DFT results

Task: estimate the r2SCAN+rVV10 result for SrICl [#62].
Answer: computed direct band gap 4.22 eV

Task: estimate the HSE06 result for PbTiO4 [#65].
Answer: computed direct band gap 2.45 eV and ρ_calc 7.37 g/cc

Q: What does r2SCAN give for Rb3Nb(O2)4 (rubidium tetraperoxoniobate) [#121]?
A: The computed direct band gap is 3.49 eV.

Q: What does HSE06 give for Cd4ZnO5 [#160]?
A: The computed direct band gap is 1.08 eV and the computed band gap including spin-orbit coupling is 1.07 eV.
When Cd0.8Zn0.2O (alloy, Fm-3m) is measured, the optical gap is 2.52 eV (film, Optical gap).

Q: What does HSE06 give for MgGa2Se4 (magnesium gallium selenide) [#166]?
A: The computed direct band gap is 1.15 eV and the computed band gap including spin-orbit coupling is 1.00 eV.
Measurements on it find a band gap of 2.2 eV (290 K, optical absorption).

Q: What does HSE06 give for zircon-type hafnium silicate?
A: The computed direct band gap is 7.71 eV.

Q: What does r2SCAN give for MgBeSn2As4 [I-4]?
A: The computed direct band gap is 0.91 eV and the computed band gap including spin-orbit coupling is 0.81 eV.

Q: What does HSE06 give for MgSn2B2O8 [#2]?
A: The computed direct band gap is 4.05 eV.

Q: What does HSE06 give for MgVO3 [#63]?
A: The computed direct band gap is 4.25 eV, the ρ_calc is 2.96 g/cc and the decomposition energy (negative if stable) is -47 meV per atom.

Q: What does HSE06 give for Bi14O20(SO4) [Cm]?
A: The computed direct band gap is 3.95 eV and the computed band gap including spin-orbit coupling is 3.56 eV.

Q: What does HSE06 give for BaGa2As2 [#14]?
A: The computed direct band gap is 1.83 eV and the computed band gap including spin-orbit coupling is 1.67 eV.

Task: estimate the HSE06 result for Ba6Y2Al4O15 [#13].
Answer: computed direct band gap 5.55 eV